Relaxed structures from a DFT study of Pt on Ti's site in PbTiO3 (P4mm)

They can include metastable forms and reference structures, such as a clean host or a free molecule. Learned potentials proposed many of the starting structures, and made any amorphous part.

A periodic cell (O36Pb12PtTi11), relaxed in r2SCAN with forces of up to 0.32 eV/Å left:
60
Lattice="7.6846 -3.8423 4.4826 3.8423 7.6846 -4.4826 -3.8423 7.6846 4.4826" pbc="T T T"
Pb 3.772 7.609 -4.371
O 3.824 5.727 -2.77
Ti 5.786 5.728 -2.376
O 5.782 5.744 -0.608
O 1.896 9.627 -0.594
O 1.908 5.791 -0.544
O 1.907 1.907 -0.389
Pb 3.9 7.765 0.014
Pb 7.61 7.766 0.011
Pb 3.918 11.437 0.011
Pb 3.91 3.932 0.072
Pb 7.687 3.855 0.107
Pb -0.029 7.721 0.141
Pb -0.009 11.481 0.15
O 3.917 1.912 1.648
O 1.927 3.921 1.65
O 5.774 7.716 1.642
O 1.918 -0.074 1.659
O 5.782 -0.029 1.701
O -0.075 1.929 1.667
O 7.69 1.899 1.706
O 9.577 3.831 1.703
O 5.783 3.862 1.678
O -0.019 5.797 1.704
O 3.867 5.797 1.654
O 7.675 5.78 1.665
O 1.921 7.71 1.675
O 3.863 9.605 1.655
O 1.915 11.499 1.696
Pt 1.925 1.926 1.779
O -0.026 9.595 1.78
Ti 5.776 1.929 2.122
Ti 1.944 5.797 2.104
Ti 5.774 5.787 2.129
Ti 9.57 5.785 2.122
Ti 9.596 1.918 2.184
Ti 1.937 9.601 2.164
Ti 5.766 9.599 2.175
Ti -1.944 9.583 2.282
O 1.939 1.945 3.754
O 5.74 -1.956 3.915
O 5.767 1.938 3.89
O -1.953 5.732 3.923
O 1.955 5.785 3.875
O 5.781 5.796 3.884
O 1.981 9.59 3.918
O 5.775 9.586 3.933
Pb 3.786 3.786 4.529
Pb 7.595 0.086 4.578
Pb 0.081 7.589 4.567
Pb 3.875 7.638 4.631
O 3.825 1.938 6.146
O 1.928 3.819 6.147
O 0.022 5.725 6.145
O 5.735 0.032 6.157
O 5.748 3.867 6.248
O 3.858 5.742 6.245
O 5.746 7.647 6.272
Ti 1.922 5.741 6.647
Ti 5.744 1.923 6.651

A periodic cell (O36Pb12PtTi11, charge +2, atomic moments summing to 1.8 μB), relaxed in r2SCAN with forces of up to 0.12 eV/Å left:
60
Lattice="7.6846 -3.8423 4.4826 3.8423 7.6846 -4.4826 -3.8423 7.6846 4.4826" pbc="T T T"
O 3.834 5.734 -2.785
Ti 5.775 5.718 -2.388
O 5.776 5.739 -0.623
O 1.914 9.624 -0.61
O 1.932 5.799 -0.546
O 1.94 1.921 -0.361
Pb 11.448 3.74 0.069
Pb 7.685 3.844 0.106
Pb 3.93 3.946 0.06
Pb -0.027 7.724 0.14
Pb 3.854 7.722 0.056
Pb 7.66 7.707 0.095
Pb -0.018 11.471 0.136
Pb 3.875 11.476 0.09
O 1.923 -0.047 1.617
O -0.041 1.935 1.582
O 3.864 1.914 1.598
O 1.927 3.887 1.603
O 3.853 5.782 1.649
O 5.752 -0.016 1.707
O 7.687 1.907 1.722
O 9.596 3.839 1.694
O 5.761 3.858 1.683
O -0.01 5.775 1.7
O 7.673 5.787 1.669
O 1.927 7.703 1.692
O 5.764 7.712 1.651
O 3.863 9.602 1.657
O 1.935 11.498 1.682
Pt 1.915 1.923 1.752
O -0.018 9.599 1.788
Ti 5.801 1.933 2.123
Ti 1.933 5.809 2.114
Ti 5.757 5.786 2.142
Ti 9.564 5.773 2.114
Ti 9.611 1.919 2.18
Ti 1.941 9.597 2.175
Ti 5.768 9.594 2.199
Ti -1.916 9.604 2.302
O 1.855 1.928 3.639
O 5.703 -1.933 3.927
O 5.784 1.936 3.884
O -1.929 5.703 3.932
O 1.952 5.781 3.879
O 5.754 5.786 3.896
O 1.968 9.601 3.931
O 5.767 9.578 3.959
Pb 7.595 0.122 4.54
Pb 0.107 7.583 4.54
Pb 3.862 3.87 4.617
Pb 3.874 7.65 4.641
O 5.741 0.024 6.13
O 0.014 5.726 6.116
O 3.826 1.93 6.173
O 1.924 3.82 6.173
O 5.753 3.871 6.26
O 3.863 5.742 6.262
O 5.748 7.648 6.286
Ti 5.747 1.922 6.661
Ti 1.923 5.745 6.658

A periodic cell (O36Pb12PtTi11, charge +4, atomic moments summing to 1.8 μB), relaxed in r2SCAN with forces of up to 0.43 eV/Å left:
60
Lattice="7.6846 -3.8423 4.4826 3.8423 7.6846 -4.4826 -3.8423 7.6846 4.4826" pbc="T T T"
O 3.841 5.744 -2.791
Ti 5.777 5.704 -2.393
O 5.783 5.727 -0.626
O 1.911 9.615 -0.592
O 1.961 5.799 -0.532
O 1.929 1.912 -0.356
Pb 11.417 3.724 0.093
Pb 7.69 3.845 0.143
Pb 3.958 3.951 0.063
Pb -0.04 7.733 0.139
Pb 3.84 7.719 0.089
Pb 7.666 7.686 0.126
Pb -0.029 11.466 0.142
Pb 3.851 11.49 0.092
O 1.927 3.86 1.528
O 1.916 -0.012 1.563
O -0.024 1.931 1.557
O 3.858 1.914 1.561
O 3.85 5.774 1.632
O 3.862 9.606 1.644
O 5.758 -0.017 1.708
Pt 1.918 1.929 1.735
O 7.69 1.909 1.73
O 9.604 3.842 1.705
O 5.756 3.852 1.687
O -0.011 5.768 1.694
O 7.67 5.781 1.685
O 1.941 7.7 1.695
O 5.759 7.708 1.671
O 1.935 11.507 1.686
O -0.015 9.594 1.793
Ti 5.81 1.929 2.121
Ti 1.928 5.823 2.095
Ti 9.553 5.766 2.133
Ti 9.621 1.909 2.194
Ti 5.744 5.786 2.156
Ti 1.942 9.603 2.172
Ti 5.765 9.601 2.201
Ti -1.92 9.604 2.308
O 1.909 1.948 3.588
O 5.704 -1.945 3.932
O 5.791 1.928 3.889
O -1.934 5.737 3.937
O 1.949 5.781 3.862
O 5.73 5.766 3.912
O 1.979 9.61 3.935
O 5.782 9.609 3.967
Pb 0.136 7.577 4.545
Pb 7.559 0.133 4.566
Pb 3.863 3.872 4.64
Pb 3.877 7.649 4.651
O 5.739 0.014 6.141
O 0.01 5.743 6.105
O 3.817 1.93 6.153
O 1.914 3.821 6.162
O 5.743 3.868 6.245
O 3.859 5.733 6.243
O 5.75 7.646 6.292
Ti 5.744 1.935 6.666
Ti 1.918 5.738 6.654

A periodic cell (O36Pb12PtTi11, charge -2), relaxed in r2SCAN with forces of up to 0.16 eV/Å left:
60
Lattice="7.6846 -3.8423 4.4826 3.8423 7.6846 -4.4826 -3.8423 7.6846 4.4826" pbc="T T T"
Pb 3.824 7.666 -4.432
O 3.858 5.73 -2.853
Ti 5.775 5.755 -2.324
O 1.936 5.684 -0.69
O 5.716 5.745 -0.551
O 1.988 9.604 -0.59
Pb 0.052 7.652 0.043
Pb 0.027 11.561 0.033
Pb 0.006 3.837 0.072
Pb 7.705 3.845 0.095
Pb 3.814 3.875 0.113
Pb 3.962 7.808 0.103
Pb 7.583 7.781 0.129
O 5.723 9.58 0.128
Pb 3.938 11.42 0.11
O 0.014 9.599 1.534
O 5.786 0.008 1.647
O 7.684 1.913 1.622
O 0.026 5.782 1.635
O -0.078 1.924 1.69
O 5.783 3.837 1.686
O 9.585 3.844 1.66
O 3.853 5.771 1.72
O 7.676 5.761 1.695
O 1.909 7.697 1.68
O 1.909 11.521 1.675
O 1.903 -0.082 1.754
O 3.915 1.921 1.832
O 1.924 3.932 1.752
Pt 1.914 1.925 1.898
O 5.768 7.643 1.869
O 3.785 9.605 1.868
Ti 9.622 1.904 2.028
Ti 5.756 1.911 2.144
Ti 9.617 5.778 2.121
Ti 1.867 9.616 2.146
Ti 5.76 9.614 2.12
Ti 5.763 5.731 2.189
Ti 1.928 5.785 2.16
O -1.921 9.565 3.612
O 5.823 -1.858 3.904
O 5.821 1.855 3.917
O 5.777 5.693 3.947
O -1.834 5.829 3.886
O 1.849 5.79 3.925
O 1.779 9.62 3.911
O 5.809 9.681 3.971
Pb 3.825 7.718 4.518
Pb 3.712 3.713 4.551
Pb -0.051 7.684 4.588
O 5.773 3.798 6.026
O 3.804 5.76 6.035
O 5.759 7.689 6.002
O 5.762 0.022 6.172
O 0.007 5.757 6.211
O 3.89 1.928 6.287
O 1.922 3.892 6.29
Ti 5.741 5.735 6.373
Ti 5.808 1.93 6.603
Ti 1.923 5.801 6.622

A periodic cell (O36Pb12PtTi11, charge -1, atomic moments summing to 0.9 μB), relaxed in r2SCAN with forces of up to 0.12 eV/Å left:
60
Lattice="7.6846 -3.8423 4.4826 3.8423 7.6846 -4.4826 -3.8423 7.6846 4.4826" pbc="T T T"
Pb 3.812 7.651 -4.39
O 3.835 5.731 -2.808
Ti 5.777 5.732 -2.341
O 1.913 1.905 -0.648
O 1.925 5.728 -0.595
O 5.749 5.726 -0.573
O 1.913 9.616 -0.589
Pb 7.692 3.85 0.101
Pb -0.033 3.866 0.103
Pb 3.854 3.884 0.108
Pb 0.003 7.69 0.092
Pb 3.923 7.778 0.057
Pb 7.589 7.78 0.056
Pb 3.926 11.432 0.053
Pb 0.008 11.522 0.087
O 1.91 -0.084 1.724
O 5.783 -0.009 1.681
O -0.083 1.922 1.709
O 3.918 1.91 1.749
O 7.691 1.906 1.667
O 5.781 3.847 1.692
O 9.58 3.828 1.681
O 1.925 3.925 1.733
O 0.005 5.788 1.674
O 3.859 5.784 1.69
O 7.672 5.762 1.673
O 1.918 7.706 1.67
O 5.771 7.679 1.715
O -0.002 9.602 1.653
O 3.827 9.604 1.72
O 1.912 11.51 1.68
Pt 1.916 1.919 1.937
Ti 5.778 1.919 2.143
Ti 9.611 1.907 2.129
Ti 1.936 5.798 2.137
Ti 9.58 5.779 2.128
Ti 1.903 9.61 2.146
Ti 5.767 9.613 2.106
Ti 5.769 5.761 2.154
O 5.793 -1.926 3.909
O 5.799 1.898 3.91
O -1.906 5.79 3.9
O 1.908 5.803 3.904
O 5.788 5.77 3.911
O 1.892 9.608 3.909
O 5.787 9.63 3.88
O 1.927 1.927 4.198
Pb 3.746 3.748 4.527
Pb 0.01 7.641 4.588
Pb 3.85 7.678 4.572
O 5.766 3.836 6.134
O 3.832 5.758 6.135
O 5.753 7.678 6.126
O 5.75 0.022 6.171
O 3.86 1.933 6.189
O 1.925 3.859 6.19
O 0.013 5.744 6.182
Ti 5.778 1.927 6.622
Ti 5.743 5.742 6.564
Ti 1.927 5.772 6.632

A periodic cell (O36Pb12PtTi11, charge +1, atomic moments summing to 0.9 μB), relaxed in r2SCAN with forces of up to 0.27 eV/Å left:
60
Lattice="7.6846 -3.8423 4.4826 3.8423 7.6846 -4.4826 -3.8423 7.6846 4.4826" pbc="T T T"
Pb 3.772 7.59 -4.393
O 3.828 5.726 -2.769
Ti 5.777 5.742 -2.367
O 5.785 5.758 -0.603
O 1.896 9.628 -0.615
O 1.914 5.81 -0.548
O 1.914 1.913 -0.362
Pb 3.914 3.942 0.049
Pb 7.685 3.85 0.096
Pb -0.028 7.723 0.141
Pb 3.853 7.72 0.06
Pb 7.649 7.722 0.072
Pb -0.014 11.475 0.148
Pb 3.862 11.486 0.088
O 1.926 -0.071 1.637
O -0.047 1.938 1.616
O 3.889 1.909 1.584
O 1.928 3.914 1.622
O 3.859 5.8 1.649
O 5.771 7.715 1.647
O 5.767 -0.029 1.699
O 7.685 1.904 1.712
O 9.587 3.838 1.694
O 5.771 3.863 1.673
O -0.019 5.79 1.702
O 7.677 5.788 1.658
O 1.921 7.705 1.682
O 3.864 9.602 1.667
O 1.927 11.499 1.69
Pt 1.923 1.925 1.768
O -0.026 9.597 1.793
Ti 5.785 1.931 2.109
Ti 1.935 5.788 2.115
Ti 5.766 5.78 2.13
Ti 9.572 5.779 2.108
Ti 9.599 1.924 2.179
Ti 1.94 9.595 2.178
Ti 5.767 9.595 2.197
Ti -1.931 9.598 2.302
O 1.95 1.925 3.661
O 5.717 -1.935 3.923
O 5.756 1.945 3.871
O -1.94 5.702 3.924
O 1.962 5.77 3.88
O 5.767 5.779 3.886
O 1.983 9.586 3.931
O 5.773 9.579 3.955
Pb 0.099 7.582 4.544
Pb 7.603 0.112 4.552
Pb 3.838 3.848 4.592
Pb 3.874 7.643 4.63
O 5.733 0.03 6.126
O 0.017 5.711 6.13
O 3.823 1.933 6.158
O 1.927 3.816 6.167
O 5.746 3.871 6.263
O 3.862 5.74 6.257
O 5.744 7.646 6.287
Ti 5.745 1.922 6.652
Ti 1.925 5.746 6.655

A periodic cell (O36Pb12PtTi11, charge +3, atomic moments summing to 2.7 μB), relaxed in r2SCAN with forces of up to 0.35 eV/Å left:
60
Lattice="7.6846 -3.8423 4.4826 3.8423 7.6846 -4.4826 -3.8423 7.6846 4.4826" pbc="T T T"
O 3.841 5.742 -2.783
Ti 5.778 5.716 -2.39
O 5.791 5.749 -0.627
O 1.91 9.619 -0.592
O 1.949 5.814 -0.534
O 1.921 1.919 -0.353
Pb 3.948 3.947 0.035
Pb 11.427 3.734 0.079
Pb 7.685 3.847 0.12
Pb -0.039 7.73 0.132
Pb 3.84 7.716 0.091
Pb 7.666 7.692 0.116
Pb -0.025 11.473 0.141
Pb 3.851 11.492 0.097
O 1.923 -0.022 1.57
O -0.026 1.93 1.584
O 3.866 1.911 1.564
O 1.929 3.869 1.559
O 3.85 5.784 1.628
O 5.759 -0.018 1.706
Pt 1.922 1.925 1.743
O 7.689 1.91 1.736
O 9.604 3.844 1.701
O 5.755 3.854 1.68
O -0.013 5.774 1.693
O 7.669 5.782 1.69
O 1.938 7.699 1.685
O 5.762 7.707 1.669
O 3.863 9.603 1.654
O 1.936 11.506 1.691
O -0.02 9.592 1.798
Ti 5.805 1.933 2.122
Ti 1.928 5.81 2.096
Ti 9.554 5.768 2.134
Ti 9.613 1.923 2.191
Ti 5.746 5.778 2.152
Ti 1.94 9.598 2.172
Ti 5.767 9.597 2.207
Ti -1.92 9.606 2.305
O 1.935 1.932 3.595
O 5.704 -1.93 3.933
O 5.766 1.936 3.886
O -1.931 5.717 3.933
O 1.951 5.782 3.86
O 5.723 5.758 3.908
O 1.977 9.593 3.929
O 5.779 9.595 3.971
Pb 7.569 0.123 4.547
Pb 0.134 7.578 4.531
Pb 3.861 3.866 4.639
Pb 3.879 7.649 4.64
O 5.74 0.014 6.137
O 0.013 5.737 6.11
O 3.819 1.928 6.165
O 1.916 3.82 6.175
O 5.74 3.868 6.25
O 3.859 5.734 6.252
O 5.75 7.647 6.298
Ti 5.749 1.928 6.662
Ti 1.92 5.745 6.659

A periodic cell (O36Pb12PtTi11, charge -4), relaxed in r2SCAN with forces of up to 0.30 eV/Å left:
60
Lattice="7.6846 -3.8423 4.4826 3.8423 7.6846 -4.4826 -3.8423 7.6846 4.4826" pbc="T T T"
O 3.822 5.741 -2.803
Ti 5.766 5.732 -2.367
O 1.923 1.97 -0.724
O 1.844 5.77 -0.655
O 5.785 5.631 -0.576
O 2.003 9.524 -0.554
Pb 3.863 7.649 0.028
Pb 7.663 7.678 0.006
Pb -0.021 11.588 0.037
Pb -0.024 0.07 0.051
Pb 7.635 3.875 0.06
Pb 0.027 7.639 0.121
Pb 0.097 3.728 0.216
Pb 3.708 3.755 0.241
O 1.894 -0.175 1.339
O -0.192 1.869 1.521
O 5.796 0.009 1.641
O 4.009 1.918 1.567
O 7.68 1.9 1.6
O 9.557 3.809 1.646
O -0.004 9.645 1.609
O 1.915 11.541 1.625
O 5.804 3.857 1.734
O 1.875 4.005 1.665
O 7.673 5.714 1.718
O -0.016 5.807 1.703
O 5.774 7.658 1.653
O 3.802 9.566 1.707
O 1.816 7.695 1.799
O 3.845 5.74 1.87
Ti 5.759 9.638 2.039
Ti 5.775 1.92 2.137
Ti 9.589 1.934 2.077
Ti 9.591 5.766 2.141
Ti 1.914 9.621 2.092
Ti 1.917 5.768 2.225
Ti 5.773 5.773 2.168
Pt 1.889 1.099 2.898
O 5.74 -1.854 3.863
O 5.729 1.911 3.921
O -1.958 5.768 3.863
O 5.826 5.829 3.932
O 5.758 9.519 3.855
O 1.951 9.688 3.851
O 1.868 5.676 4.011
O 1.902 2.373 4.449
Pb 0.051 3.797 4.459
Pb 3.777 3.766 4.475
Pb 3.851 7.727 4.535
Pb -0.039 7.774 4.579
O 5.778 3.859 6.131
O 3.837 5.766 6.104
O 5.743 7.698 6.063
O 3.863 1.931 6.177
O -0.006 5.785 6.193
O 5.796 0.004 6.32
O 1.903 3.886 6.397
Ti 5.747 5.764 6.485
Ti 5.763 1.91 6.599
Ti 1.912 5.785 6.589

A periodic cell (O36Pb12PtTi11, charge -3, atomic moments summing to 0.9 μB), relaxed in r2SCAN with forces of up to 0.21 eV/Å left:
60
Lattice="7.6846 -3.8423 4.4826 3.8423 7.6846 -4.4826 -3.8423 7.6846 4.4826" pbc="T T T"
Pb 3.825 7.709 -4.452
O 3.814 5.75 -2.836
Ti 5.756 5.713 -2.378
O 1.939 1.964 -0.709
O 5.766 5.671 -0.598
O 1.892 5.796 -0.647
O 1.945 9.523 -0.589
Pb 7.627 3.849 0.062
Pb 0.013 7.646 0.109
Pb 3.828 7.651 0.078
Pb 7.678 7.676 0.074
Pb 0.131 3.716 0.231
Pb 3.715 3.726 0.25
O 1.891 -0.19 1.32
O -0.092 1.828 1.642
O 3.988 1.886 1.641
O 7.682 1.907 1.621
O 9.547 3.821 1.622
O 7.668 5.763 1.646
O 5.77 7.677 1.64
O -0.007 9.634 1.607
O 1.902 11.532 1.63
O 5.803 0.007 1.658
O 5.796 3.854 1.743
O 1.908 4.008 1.687
O -0.009 5.796 1.702
O 1.838 7.702 1.741
O 3.794 9.584 1.705
O 3.849 5.789 1.805
Ti 5.75 9.638 2.046
Ti 9.595 1.93 2.082
Ti 9.605 5.744 2.122
Ti 5.762 5.776 2.148
Ti 1.901 9.622 2.102
Ti 5.776 1.912 2.174
Ti 1.914 5.774 2.213
Pt 1.829 1.153 2.822
O -1.954 5.737 3.843
O 5.74 -1.818 3.912
O 5.818 5.83 3.908
O 5.751 9.533 3.851
O 1.924 9.662 3.863
O 5.742 1.882 3.95
O 1.887 5.701 3.999
O 1.902 2.362 4.419
Pb 0.066 3.825 4.49
Pb 3.769 3.789 4.492
Pb 3.845 7.722 4.547
Pb 7.659 7.731 4.509
Pb -0.024 7.764 4.577
O 5.773 3.85 6.14
O 3.835 5.771 6.133
O 5.745 7.698 6.078
O 5.781 -0.018 6.22
O 3.858 1.917 6.176
O 0.001 5.783 6.2
O 1.912 3.899 6.377
Ti 5.749 5.762 6.502
Ti 5.769 1.912 6.579
Ti 1.913 5.802 6.627

A periodic cell (O69Pb23PtTi22), relaxed in r2SCAN with forces of up to 0.16 eV/Å left:
115
Lattice="-11.5269 3.8423 0 0 -11.5269 4.4826 -3.8423 7.6846 8.9651" pbc="T T T"
Pb -0.077 -0.077 0.072
O -9.613 3.771 1.639
O -3.848 -1.942 1.67
O -9.606 -0.019 1.673
O -5.76 -0.01 1.677
O -1.946 -0.015 1.664
O -11.539 1.889 1.657
O -7.675 1.895 1.67
O -3.851 1.906 1.669
Ti -5.761 -1.925 2.125
Ti -1.928 -1.931 2.127
Ti -9.607 1.9 2.115
Ti -5.76 1.913 2.14
Ti -1.941 1.923 2.122
Ti -9.607 -1.927 2.151
O -9.609 5.766 3.742
O -5.734 -5.767 3.9
O -1.924 -5.768 3.883
O -9.61 -1.895 3.905
O -5.768 -1.928 3.887
O -1.928 -1.931 3.882
O -9.608 1.918 3.874
O -5.758 1.913 3.894
O -1.923 1.919 3.881
O -9.612 -5.77 4.065
Pb -11.469 3.906 4.498
Pb -7.751 3.911 4.501
Pb -7.61 -7.76 4.563
Pb -3.844 -7.681 4.582
Pb -11.606 -3.766 4.574
Pb -7.615 -3.76 4.577
Pb -3.827 -3.82 4.585
Pb -11.533 0.042 4.581
Pb -7.677 0.039 4.589
Pb -3.83 0.012 4.579
Pb -3.839 3.85 4.579
O -11.601 -5.766 6.124
O -7.613 -5.765 6.137
O -9.606 -3.766 6.138
O -11.52 1.94 6.144
O -13.437 3.857 6.135
O -9.607 3.862 6.127
O -5.767 3.855 6.138
O -11.513 5.767 6.123
O -7.705 5.77 6.127
O -13.439 7.677 6.144
O -5.739 -7.695 6.162
O -1.947 -7.665 6.167
Pt -9.606 -5.761 6.246
O -3.836 -5.744 6.159
O -5.742 -3.818 6.166
O -1.926 -3.821 6.159
O -11.539 -1.889 6.16
O -7.668 -1.888 6.17
O -3.832 -1.894 6.158
O -9.61 0.021 6.157
O -5.753 0.017 6.156
O -7.694 1.937 6.158
O -3.839 1.934 6.154
Ti -5.745 -5.751 6.611
Ti -1.925 -5.734 6.628
Ti -9.604 -1.892 6.609
Ti -5.744 -1.897 6.629
Ti -1.904 -1.893 6.607
Ti -9.611 1.937 6.608
Ti -5.772 1.942 6.599
Ti -13.443 5.762 6.597
Ti -9.613 5.762 6.635
Ti -5.771 5.764 6.583
O -5.774 5.761 8.345
O -5.758 -5.75 8.372
O -13.456 -1.881 8.385
O -9.615 -1.903 8.37
O -5.732 -1.897 8.386
O -13.436 1.946 8.368
O -9.628 1.941 8.368
O -5.764 1.931 8.361
O -13.436 5.745 8.358
O -9.62 5.753 8.387
O -13.438 9.56 8.359
Pb -11.464 -3.906 8.979
Pb -7.749 -3.899 8.982
Pb -3.835 -3.823 9.086
Pb -11.547 0.009 9.085
Pb -7.688 -0.005 9.055
Pb -3.832 -0.015 9.085
Pb -11.552 3.819 9.092
Pb -7.689 3.829 9.059
Pb -3.846 3.815 9.051
Pb -11.536 7.663 9.061
Pb -7.698 7.68 9.058
O -3.839 -5.755 10.64
O -9.612 -3.857 10.609
O -5.769 -3.842 10.629
O -11.526 -1.919 10.626
O -7.698 -1.922 10.619
O -9.615 0.004 10.642
O -5.767 -0.003 10.639
O -7.691 1.915 10.637
O -3.841 1.911 10.649
O -5.773 3.831 10.63
O -3.826 -1.922 10.711
O -13.448 0.023 10.709
O -11.557 1.922 10.718
O -13.452 3.813 10.718
O -9.615 3.832 10.65
O -11.533 5.753 10.656
Ti -13.435 -1.941 11.083
Ti -9.61 -1.929 11.067
Ti -5.789 -1.931 11.085
Ti -9.609 1.919 11.111
Ti -5.771 1.92 11.087
Ti -13.459 1.913 11.225
O -9.614 -1.934 12.83
O -5.811 -1.932 12.842

A periodic cell (O69Pb23PtTi22, charge -2), relaxed in r2SCAN:
115
Lattice="-11.5269 3.8423 0 0 -11.5269 4.4826 -3.8423 7.6846 8.9651" pbc="T T T"
Pb -11.528 3.853 0.115
O -3.84 -1.929 1.677
O -9.614 -0.006 1.678
O -5.763 0.005 1.675
O -1.944 -0.01 1.693
O -11.533 1.896 1.7
O -7.684 1.902 1.689
O -3.852 1.916 1.682
O -9.617 3.76 1.749
Ti -9.623 -1.932 2.081
Ti -5.771 -1.922 2.083
Ti -1.915 -1.918 2.144
Ti -5.772 1.932 2.138
Ti -9.605 1.917 2.167
Ti -1.933 1.915 2.155
O -9.626 -5.777 3.639
O -9.612 -1.969 3.842
O -5.796 -1.946 3.849
O -5.815 -5.769 3.852
O -1.921 -5.785 3.888
O -1.927 -1.927 3.901
O -9.615 1.929 3.935
O -5.772 1.922 3.894
O -1.905 1.918 3.924
Pb -7.716 -7.678 4.602
Pb -3.855 -7.688 4.59
Pb -11.533 -3.858 4.578
Pb -7.706 -3.846 4.573
Pb -3.859 -3.842 4.578
Pb -11.536 0.019 4.59
Pb -7.688 0.015 4.57
Pb -3.834 -0.001 4.586
Pb -3.853 3.843 4.59
Pb -11.413 3.965 4.6
Pb -7.799 3.963 4.602
O -9.628 5.758 4.624
O -1.95 -7.686 6.148
O -3.85 -5.756 6.145
O -5.752 -3.837 6.146
O -1.941 -3.841 6.144
O -11.541 -1.905 6.15
O -7.687 -1.906 6.131
O -3.852 -1.917 6.137
O -9.612 -0.015 6.144
O -5.767 0.001 6.137
O -3.87 1.921 6.147
O -5.75 -7.683 6.172
O -11.616 -5.762 6.197
O -7.617 -5.761 6.239
O -9.614 -3.768 6.196
O -11.531 1.903 6.183
O -7.698 1.905 6.155
O -13.473 3.849 6.183
O -5.765 3.853 6.177
O -13.467 7.681 6.164
O -9.613 3.793 6.337
O -11.589 5.764 6.342
O -7.639 5.77 6.321
Pt -9.617 -5.764 6.378
Ti -5.779 -5.764 6.637
Ti -1.927 -5.773 6.599
Ti -9.613 -1.929 6.62
Ti -5.781 -1.922 6.596
Ti -1.919 -1.911 6.597
Ti -9.608 1.896 6.644
Ti -5.795 1.939 6.596
Ti -9.616 5.771 6.607
Ti -5.741 5.77 6.65
Ti -13.489 5.773 6.651
O -5.798 -1.923 8.348
O -13.451 9.644 8.339
O -5.779 -5.768 8.407
O -13.457 -1.946 8.352
O -9.61 -1.944 8.389
O -13.466 1.913 8.356
O -9.582 1.856 8.404
O -5.789 1.923 8.355
O -13.524 5.794 8.412
O -5.701 5.785 8.416
O -9.594 5.78 8.466
Pb -3.892 -3.868 9.018
Pb -11.519 -0.045 9.017
Pb -3.883 0.014 9.015
Pb -11.495 3.883 8.994
Pb -7.709 3.868 9.047
Pb -11.508 7.672 9.048
Pb -11.426 -3.957 9.078
Pb -7.818 -3.959 9.081
Pb -7.691 -0.02 9.065
Pb -3.852 3.856 9.076
Pb -7.716 7.655 9.055
O -3.884 -1.922 10.524
O -13.461 -0.03 10.523
O -11.514 1.92 10.528
O -13.461 3.862 10.522
O -3.839 -5.764 10.624
O -5.76 -3.852 10.64
O -11.523 -1.909 10.644
O -9.615 0.002 10.63
O -5.774 0.001 10.625
O -7.696 1.919 10.638
O -3.87 1.918 10.63
O -9.615 3.837 10.613
O -5.78 3.838 10.649
O -11.538 5.762 10.612
O -7.701 -1.914 10.662
O -9.615 -3.786 10.809
Ti -13.461 1.914 10.886
Ti -13.438 -1.926 11.061
Ti -9.617 -1.892 11.141
Ti -5.782 -1.939 11.062
Ti -9.628 1.918 11.055
Ti -5.782 1.92 11.092
O -5.734 -1.928 12.821
O -9.637 -1.854 12.907
